DFT results

Compound  Space group  Case  Theory  Remark  Result  experimental value
Ta2VSi6  C222  -  DFT (r2SCAN)  -  λep 0.378; electronic mean free path ℓ at 300 K 6.740 nm  -
SnMo2P  Pmn2_1, #31  same cell size and shape as Mo2AsP  DFT (r2SCAN)  -  λep 0.800; electronic mean free path ℓ at 300 K 2.512 nm  -
NiPtRu2  Cmmm, #65  (100) in-plane biaxial strain of +2.4%  DFT (r2SCAN)  -  λep 0.753; electronic mean free path ℓ at 300 K 2.839 nm  -
Zr3Nb3Ir2  Pmm2  on the lattice of Ti3Nb3Ir2  DFT (PBEsol)  -  λep 0.444; electronic mean free path ℓ at 300 K 4.569 nm  -
IrRh  Pmmn  -  DFT (r2SCAN)  -  λep 0.424; electronic mean free path ℓ at 300 K 7.044 nm  -
Ga3CoY2  Cm, #8  -  DFT (r2SCAN)  -  λep 0.738; electronic mean free path ℓ at 300 K 2.902 nm  -
TiNbGeSi3  C2, #5  same cell size and shape as HfTiGeSi3  DFT (PBEsol)  -  λep 0.207; electronic mean free path ℓ at 300 K 16.52 nm  -
Ni3CoSi8  Pm-3m, #221  -1.5% strain applied along the [110] axis  DFT (PBEsol)  -  λep 0.166; electronic mean free path ℓ at 300 K 26.39 nm  -
MoZrN  P4/nmm, #129  +1% strain applied along the [110] axis  DFT (PBEsol)  -  λep 0.469; electronic mean free path ℓ at 300 K 7.402 nm  -
Zn2AuZr  Fm-3m, #225  -  DFT (r2SCAN)  doubtful: two programs disagree under PBEsol  λep 1.070  -
WNb  Pmm2, #25  -  DFT (r2SCAN)  -  λep 0.853; electronic mean free path ℓ at 300 K 2.200 nm  -
NiIr2La2  Immm, #71  -  DFT (r2SCAN)  -  λep 0.335; electronic mean free path ℓ at 300 K 6.617 nm  -
InRu2Nb  Fm-3m, #225  -  DFT (PBEsol)  doubtful  λep 0.065; electronic mean free path ℓ at 300 K 34.10 nm  -
V3Ru  Cmcm  -  DFT (r2SCAN)  -  λep 0.249; electronic mean free path ℓ at 300 K 11.51 nm  -
W3Mo5  C2  on the lattice of Ta3Mo5  DFT (PBEsol)  -  λep 0.374; electronic mean free path ℓ at 300 K 12.89 nm  -
Ag3Pt  Pm-3m, #221  -  DFT (PBEsol)  -  λep 0.133; electronic mean free path ℓ at 300 K 38.24 nm  -
GaRhRuGe  F-43m, #216  same cell size and shape as RuCoGaGe  DFT (PBEsol)  -  λep 0.133; electronic mean free path ℓ at 300 K 21.09 nm  -
TaTiSi2  Amm2  -  DFT (r2SCAN)  -  λep 0.489; electronic mean free path ℓ at 300 K 5.147 nm  -
AlCu2Pt  P2/m, #10  -  DFT (r2SCAN)  -  λep 0.309; electronic mean free path ℓ at 300 K 14.37 nm  -
Mo3Nb  P4_2/mmc, #131  -  DFT (PBEsol)  doubtful  λep 0.569  -
B2 W0.5Mo0.5  -  -  DFT (PBEsol)  -  λep 0.347; electronic mean free path ℓ at 300 K 14.05 nm  -
Mo2C  Pnnm, #58  -  DFT (r2SCAN)  -  λep 0.731; electronic mean free path ℓ at 300 K 3.727 nm  Mo2C (Pbcn): electron–phonon coupling constant 0.51 (polycrystal, by McMillan's formula, inverted McMillan formula)
PdMoTiZr  F-43m, #216  same cell size and shape as ZrTiMoCu  DFT (r2SCAN)  -  λep 0.119; electronic mean free path ℓ at 300 K 16.05 nm  -
Au2PdTi  Pmmn, #59  -  DFT (r2SCAN)  -  λep 0.248; electronic mean free path ℓ at 300 K 7.528 nm  -
CuNiScLa  Amm2, #38  -  DFT (r2SCAN)  -  λep 0.571; electronic mean free path ℓ at 300 K 2.988 nm  -
SnPdPtMg  F-43m, #216  -  DFT (r2SCAN)  -  λep 0.720; electronic mean free path ℓ at 300 K 7.405 nm  -
Ir3Zn  Pmmm  -  DFT (r2SCAN)  -  λep 0.374; electronic mean free path ℓ at 300 K 5.919 nm  -
Ir4YSc  F-43m, #216  -  DFT (r2SCAN)  -  λep 0.464; electronic mean free path ℓ at 300 K 3.074 nm  -
Al3CuNiPt  P3m1, #156  -1.2% strain applied along the [1-100] axis  DFT (r2SCAN)  -  λep 0.330; electronic mean free path ℓ at 300 K 16.23 nm  -
Ta2RuAl  Immm  -  DFT (r2SCAN)  -  λep 0.491; electronic mean free path ℓ at 300 K 5.128 nm  -
PtRhIrNb  Pmmm, #47  -  DFT (r2SCAN)  -  λep 0.379; electronic mean free path ℓ at 300 K 7.952 nm  -
GaZn2SrGe  Imm2, #44  -  DFT (r2SCAN)  -  λep 0.325; electronic mean free path ℓ at 300 K 13.23 nm  -